| Crystal | Symmetry | Case | Method | Remark | Net moment [μB/atom] | lab value |
|---|---|---|---|---|---|---|
| MnTe | P63/mmc | -0.5% biaxial strain in the (0001) plane | DFT (PBE) | - | 0.0 | - |
| CoAg | P-6m2 | -3% biaxial strain in the (11-20) plane | DFT (PBEsol) | - | 0.8 | - |
| orthorhombic Cr4 Fe5 O16 Zn3 | C222, No. 21 | - | PBE+U | - | 0.1 | - |
| FeI2 | - | sheet | WC | - | 1.3 | - |
| tetragonal Mn1 P1 V1 | P4/nmm, No. 129 | +3% equibiaxial strain in (110) | DFT (PBE) | doubtful | 0.4 | - |
| orthorhombic Mn1 Ni1 S1 Se1 | Pmc2_1, No. 26 | - | DFT-LDA | - | 0.8 | - |
| Cr1 Ge2 Mo1 Te6 | - | 2D sheet, in-plane strain: -1%, biaxial | DFT (PBE) | - | 0.6 | - |
| monoclinic Co3 O4 Rb2 | C2/c, No. 15 | - | r2SCAN meta-GGA | - | 0.0 | - |
| orthorhombic Fe2 Pd1 Pt1 | Cmmm, No. 65 | - | LDA (VWN) | - | 1.6 | - |
| orthorhombic Cr1 Sb2 | Pnn2, No. 34 | - | DFT (PBE) | - | 0.0 | Cr1 Sb2 (I4/mcm): saturation moment per atom 0.4 μB (saturation moment) |
| L12 MnNi3 | - | - | DFT-LDA | - | 1.0 | saturation moment per atom 1.02 μB (atomically ordered) |
| KFeHf2O6 | Amm2 | - | TPSS | - | 0.5 | - |